compound & space group & case & theory & mean atomic volume [Å³ per atom] & measured \\
\hline
Sr$_{2}$SnTiO$_{6}$ & Fm$\bar{3}$m & uniaxial strain ε = +1.2% along [110] & PET-OMAD-S+D3(BJ) (machine-learned potential) & 12.4 & - \\
zinc-blende HfC & F-43m & at 12 GPa & PET-MAD-S 1.6+D3(BJ) (machine-learned potential) & 14.7 & - \\
ordered HgSe$_{0.5}$Te$_{0.5}$ & P3m1 & - & PBE & 33.9 & - \\
AlAgCu$_{2}$ & P2/m & - & SevenNet-l3i5 (machine-learned potential) & 14.2 & - \\
rutile FeF$_{2}$ & P4$_{2}$/mnm & - & SevenNet-l3i5 (machine-learned potential) & 12.8 & volume 12.16 Å³/atom (diffraction) \\
8H-SiC & - & (0001) biaxial strain, ε = +3% & Tersoff (force field) & 10.9 & unstrained SiC (8-layer polytype, P63mc): volume 10.34 Å³/atom (diffraction) \\
Tl2ZnTiS4 & C2/m & - & MACE-MPA-0 (machine-learned potential) & 22.7 & - \\
Lu$_{2}$O$_{3}$ & P$\bar{3}$m1 & - & r2SCAN & 12.7 & Lu2O3 (I213): volume 13.94 Å³/atom (diffraction) \\
CoFe & Pm$\bar{3}$m & uniaxial strain ε = -1% along [111] & rSCAN & 11.3 & unstrained CoFe (Pm-3m): volume 11.66 Å³/atom (diffraction) \\
PdNiSi$_{2}$ & P2$_{1}$ & (010) biaxial strain, ε = +0.5% & PBE & 13.1 & - \\
BAlNSb & R3m & at 4 GPa & PBE & 13.6 & - \\
HfTiN2 & P4/mmm & - & vdW-DF & 11.2 & - \\